When LiBa2TiO6 (lithium barium titanium oxide) [Fm-3m] (lattice fixed to that of LiBa2RuO6) is calculated with r²SCAN (remark: doubtful: two programs disagree under PBEsol), the net spin moment is 0.30 Bohr magnetons per atom.
We ran PBEsol+SOC on Mn3Ga [Fm-3m] and found that its net spin moment is 0.60 Bohr magnetons per atom. Experimentally, Mn3Ga (cubic D0_3, Fm-3m) has a saturation moment per atom of 0.133 μB (film, 300 K, on V-buffered MgO, possible atomic disorder).
We ran HSE on NiCoS2 [P-4m2] (+1.5% uniaxial strain along [100]) and found that its net spin moment is 0.25 Bohr magnetons per atom.
We ran r²SCAN on intermetallic MnIrCu2 [I4/mmm] and found that its net spin moment is 1.03 Bohr magnetons per atom.
We ran HSE on elpasolite cesium sodium iron chloride (applied [001]–[110] shear of +0.75%) and found that its net spin moment is 0.50 Bohr magnetons per atom.
When intermetallic Cr5Mn [Cmmm] is calculated with GGA-PBEsol, the net spin moment is 0.03 Bohr magnetons per atom.
We ran r²SCAN on Ce3CoSn [Pm-3m] and found that its net spin moment is 0.63 Bohr magnetons per atom.
When TaVMn4Ga2 [I4/mmm] is calculated with MS0 (remark: doubtful), the net spin moment is 0.49 Bohr magnetons per atom.
When intermetallic Ni3Pd [I4/mmm] (lattice fixed to that of Pt3Pd) is calculated with HSE, the net spin moment is 0.85 Bohr magnetons per atom. In the lab, unstrained Ni0.75Pd0.25 (alloy, Fm-3m) shows a saturation moment per atom of 0.59 μB.
When CrSbF6 [R-3] is calculated with rev-vdW-DF2+U, the net spin moment is 0.38 Bohr magnetons per atom.
We ran r²SCAN on Hf2VTiN4 (hafnium vanadium titanium nitride) [Pmm2] and found that its net spin moment is 0.22 Bohr magnetons per atom.
We ran SCAN on V2Pd5Pt [I4/mmm] and found that its net spin moment is 0.31 Bohr magnetons per atom.
When D019 Ni3In (uniaxial [1-100] strain of -0.8%) is calculated with r²SCAN, the net spin moment is 0.21 Bohr magnetons per atom.
We ran HSE on intermetallic Y2Co2In [Immm] (lattice fixed to that of Y2Ir2In) and found that its net spin moment is 0.54 Bohr magnetons per atom.
When intermetallic Ti3Ni2Ga [P4/mmm] (lattice fixed to that of Sc3Ni2Ga) is calculated with HISS, the net spin moment is 0.70 Bohr magnetons per atom.
When Pr2CoCu3B4 (praseodymium cobalt copper boride) [C222] is calculated with HSE12s, the net spin moment is 0.55 Bohr magnetons per atom.
We ran PBEsol+SOC on Mn3N (manganese nitride) [P6322] (remark: not the ground state) and found that its net spin moment is 1.91 Bohr magnetons per atom.
We ran r²SCAN on CoCrO3 (cobalt chromium oxide) [R-3] and found that its net spin moment is 0.20 Bohr magnetons per atom.
When Li2GaVO4 (lithium gallium vanadium oxide) [I-4] is calculated with HSE, the net spin moment is 0.25 Bohr magnetons per atom.
We ran r²SCAN on nickel metasilicate [R-3] (uniaxial [0001] strain of -1.5%) and found that its net spin moment is 0.40 Bohr magnetons per atom.
When EuOH [R-3m] ((0001) in-plane biaxial strain of -3%) is calculated with r2SCANh, the net spin moment is 2.00 Bohr magnetons per atom.
When TiCoRuCu [F-43m] is calculated with r²SCAN, the net spin moment is 0.37 Bohr magnetons per atom.
When chromous oxide [P42/mmc] is calculated with LDA+U (remark: not the ground state), the net spin moment is 1.97 Bohr magnetons per atom.
When VHf2S3Se3 [P3m1] is calculated with LDA (VWN), the net spin moment is 0.12 Bohr magnetons per atom.
We ran r²SCAN on Li3UO4 (lithium uranium oxide) [I4/mmm] (uniaxial strain ∥ [100]: +3%, transverse dimensions constant) and found that its net spin moment is 0.12 Bohr magnetons per atom.
When BaIrH6 (barium iridium hydride) [R-3m] is calculated with GGA-PBEsol, the net spin moment is 0.11 Bohr magnetons per atom.
When KBaRu2O6 (potassium barium ruthenium oxide) [Pmmm] (lattice fixed to that of KBaTi2O6) is calculated with HSE, the net spin moment is 0.50 Bohr magnetons per atom.
When intermetallic Co2RhAl3 [P4/mmm] is calculated with DFT-LDA, the net spin moment is 0.00 Bohr magnetons per atom.
We ran DFT-LDA on Re2MoS5Te [P3m1] and found that its net spin moment is 0.00 Bohr magnetons per atom.
We ran rVV10 on B2 MnPd (applied [110]–[001] shear of +3.6%) (remark: not the ground state) and found that its net spin moment is 2.19 Bohr magnetons per atom.
When FeCo2AlC (iron cobalt aluminum carbide) [P4/mmm] is calculated with r2SCAN+rVV10, the net spin moment is 0.79 Bohr magnetons per atom.
When L12 CrPd3 is calculated with HSEsol (remark: not the ground state), the net spin moment is 0.84 Bohr magnetons per atom.